Calculated properties

According to RPBE, chalcopyrite CdGeAs2 has a lattice parameter a of 6.124 Å and a c-axis lattice parameter of 11.593 Å. In the lab, CdGeAs2 (I-42d) shows a = 5.943 Å.
According to SCAN, Os [P63/mmc] has an elastic stiffness constant C33 of 949 GPa, an elastic stiffness constant C44 of 298 GPa and an elastic stiffness constant C66 of 292 GPa. Experimentally, it has a C33 of 819.9 GPa (single crystal, 300 K), a C44 of 270 GPa (single crystal) and a C66 of 268 GPa (single crystal).
According to HSE06, Cs2W3O9(TeO3) [P63] has a V/N of 16.5 Å³ per atom. In the lab, it shows a volume of 16.03 Å³/atom (296 K, diffraction).
At the LAK level, V2AlC MAX phase shows a ΔH_f of -0.51 eV/atom. Experiment gives it a formation enthalpy of -188 kJ/mol (give or take 0.037, at 298 K, from a reaction's equilibrium temperature).